DFT results

Q: What does PBEsol give for CuCoAl2 (Fm-3m) (remark: without LO-TO splitting)?
A: The highest zone-center phonon frequency is 331 cm-1.

Q: What does LDA give for SnGeS2Se2 (Pm) (+2.4% uniaxial strain along [001], other dimensions held) (remark: without LO-TO splitting)?
A: The highest zone-center phonon frequency is 325 cm-1.

Task: estimate the PBEsol result for TiSi (Cmmm) (+1.6% uniaxial strain along [001], other dimensions held) (remark: without LO-TO splitting).
Answer: highest zone-center phonon frequency 347 cm-1

Q: What does PET-OMAD-S (machine-learned potential) give for ordered Ba0.5Ca0.5Si2 (P2/m) (remark: without LO-TO splitting)?
A: The highest zone-center phonon frequency is 433 cm-1.

Task: estimate the PBE result for WSiAs (P4/nmm) (at the lattice parameters of TaSiAs) (remark: without LO-TO splitting).
Answer: highest zone-center phonon frequency 423 cm-1

Q: What does SevenNet-l3i5 (machine-learned potential) give for CSi3O8 (P3) (remark: without LO-TO splitting)?
A: The highest zone-center phonon frequency is 1251 cm-1.

Q: What does PET-OMat-S (machine-learned potential) give for YbMg2Sb2 (P-3m1) (+1.5% biaxial strain in the (0001) plane) (remark: doubtful: it relaxed to a cell whose proportions differ from the given one's by over 8%; without LO-TO splitting)?
A: The highest zone-center phonon frequency is 212 cm-1.

Task: estimate the r2SCAN result for PtS (P42/mmc) (+1.5% biaxial strain in the (001) plane, other dimensions held) (remark: without LO-TO splitting).
Answer: highest zone-center phonon frequency 457 cm-1

Task: estimate the PBEsol result for antifluorite Rb2S (Fm-3m) (remark: without LO-TO splitting).
Answer: highest zone-center phonon frequency 159 cm-1

Q: What does PET-MAD-S 1.6 (machine-learned potential) give for VAlLiP3 (Ama2) (remark: doubtful: it relaxed to a cell whose proportions differ from the given one's by over 8%; without LO-TO splitting)?
A: The highest zone-center phonon frequency is 435 cm-1.

Task: estimate the PBE result for Si2CGe (P-4m2) (remark: without LO-TO splitting).
Answer: highest zone-center phonon frequency 608 cm-1

Task: estimate the MACE-MPA-0 (machine-learned potential) result for NbZrN2 (P4/mmm) (ε_biax = +3.6% in the (001) plane) (remark: without LO-TO splitting).
Answer: highest zone-center phonon frequency 419 cm-1

Q: What does PBEsol give for Ba2CaWO6 (I4/m) (+2.4% biaxial strain in the (110) plane, other dimensions held) (remark: without LO-TO splitting)?
A: The highest zone-center phonon frequency is 779 cm-1.
Experimentally, unstrained Ba2CaWO6 (I4/m) has a highest zone-centre phonon of 834 cm⁻¹ (powder, Raman).

Task: estimate the LDA result for ordered TiGa0.5Al0.5 (P4/mmm) (remark: without LO-TO splitting).
Answer: highest zone-center phonon frequency 313 cm-1

Task: estimate the PBE result for L12 Ni3Pt (under 4 GPa) (remark: without LO-TO splitting).
Answer: highest zone-center phonon frequency 259 cm-1

Q: What does PBE give for Al3Ga2InN6 (P3m1) (remark: without LO-TO splitting)?
A: The highest zone-center phonon frequency is 797 cm-1.

Q: What does PBEsol give for B1 LaSe (remark: without LO-TO splitting)?
A: The highest zone-center phonon frequency is 188 cm-1.

Q: What does PET-OMat-S+D3(BJ) (machine-learned potential) give for rhombohedral AlLaO3 (R-3c) (ε_biax = +1% in the (0001) plane) (remark: without LO-TO splitting)?
A: The highest zone-center phonon frequency is 735 cm-1.

Task: estimate the MACE-MPA-0 (machine-learned potential) result for CuPdTi2 (Pmm2) (remark: without LO-TO splitting).
Answer: highest zone-center phonon frequency 232 cm-1

Task: estimate the PBE result for a sheet of SnO (-1% biaxial strain in its plane) (remark: without LO-TO splitting).
Answer: highest zone-center phonon frequency 515 cm-1

Q: What does SevenNet-0 (machine-learned potential) give for Cr2AgK3O8 (P-3m1) (remark: without LO-TO splitting)?
A: The highest zone-center phonon frequency is 937 cm-1.

Task: estimate the r2SCAN+rVV10 result for gray selenium (Se) (ε_biax = -1.2% in the (0001) plane) (remark: without LO-TO splitting).
Answer: highest zone-center phonon frequency 226 cm-1
In the lab, unstrained Se (chain-structured selenium, P3121) shows a highest zone-centre phonon of 236 cm⁻¹ (powder, Raman spectroscopy).

Task: estimate the PBEsol result for a two-dimensional crystal of MoSSe (in-plane strain: +1.2%, biaxial) (remark: without LO-TO splitting).
Answer: highest zone-center phonon frequency 434 cm-1

Task: estimate the optB88-vdW result for isoferroplatinum (Pt3Fe) (remark: not the ground state; without LO-TO splitting).
Answer: highest zone-center phonon frequency 176 cm-1